Computed values

1. MgCdSTe (space group P3m1): HSEsol calculated bandgap 1.47 eV
2. CuAu-type copper gallium diselenide: ωB97X calculated bandgap 5.30 eV [lab value: CuGaSe2 (chalcopyrite, I-42d): band gap = 1.68 eV (300 K)]
3. VSeBr (space group P21/m), at 2 GPa: HISS total magnetic moment per atom 0.67 Bohr magnetons per atom
4. Cu2AlInW4O16 (space group C2): PBEsol electron effective mass m* 1.57 m₀
5. MnCoS2 (space group P-4m2): LAK density of states within about 0.2 eV of the Fermi energy 0.493 states/eV per atom, avg. Fermi velocity v_F 2.662 10⁵ m/s
6. Al2Zr2Zn (space group I4/mmm): PET-MAD-S 1.6 (machine-learned potential) E_f -0.36 eV/atom
7. Sn2TaSb3O12 (space group P1): MACE-MPA-0 (machine-learned potential) E_f -1.81 eV/atom
8. BaSrFe4P2As2 (space group Amm2): HSE06 volume 17.6 A^3/atom
9. AuZn (space group P-6m2), on the lattice of AuAl: mBEEF (remark: doubtful) avg. Fermi velocity v_F 9.656 10⁵ m/s
10. NbRuP (space group F-43m): PET-MAD-S 1.6 (machine-learned potential) bulk modulus B 178 GPa
11. ZnSiPAs (space group Cc): r2SCAN volume 20.1 A^3/atom
12. Mg4Hg2Se2TeS3 (space group C2): r2SCAN wavenumber of the lowest-lying optical phonon at the Brillouin zone centre (negative if imaginary) 18.75 cm^-1
13. NaLi3B2F10 (space group C2/m), +1% biaxial strain in the (001) plane: BEEF-vdW volume 11.6 A^3/atom
14. tetragonal CHN, at 3 GPa: r2SCAN+D3(BJ) (remark: without LO-TO splitting) top zone-centre optical mode 3181 cm^-1
15. sodium hexachlorozirconate (space group R-3): rVV10 volume 25.6 A^3/atom
16. Nb2Fe3Co (space group R-3m): HSE06 density of states within about 0.2 eV of the Fermi energy 0.590 states/eV per atom, spin polarization ratio near the Fermi energy 61.55 %, largest local magnetic moment (spin contribution) 3.199 μ_B
17. Au4AgIn (space group C2/m), -1.6% uniaxial strain along [001]: r2SCAN density of states within about 0.2 eV of the Fermi energy 0.283 states/eV per atom, E_strain 1.026 meV/atom, uniaxial stress (tension positive) -1.182 GPa
18. MgZnZr6O2 (space group Fm-3m): HSE06 density of states within about 0.4 eV of the Fermi energy 0.729 states/eV per atom, frequency of the highest optical mode at Γ in the computed cell 480.3 cm^-1
19. Na2SrGeBr6 (space group R3): PBEsol (remark: without LO-TO splitting) top zone-centre optical mode 166 cm^-1
20. PdPtF6 (space group R-3), +0.5% uniaxial strain along [0001]: OFR2 volume 12.9 A^3/atom [lab value: unstrained PdPtF6 (R-3): volume = 13.11 Å³/atom (diffraction)]
21. Cs3Rb3Au4I2 (space group C2/m): HSE06 calculated bandgap 3.21 eV
22. InAu2ZnAl (space group P3m1): r2SCAN bulk resistivity × MFP, c direction 14.21 10⁻¹⁶ Ω m²
23. BaCu2InSn (space group I-4m2): PET-MAD-S 1.6 (machine-learned potential) bulk modulus B 53 GPa
24. MoAl3 (space group P4/mmm): PET-OMat-S (machine-learned potential) E_f -0.02 eV/atom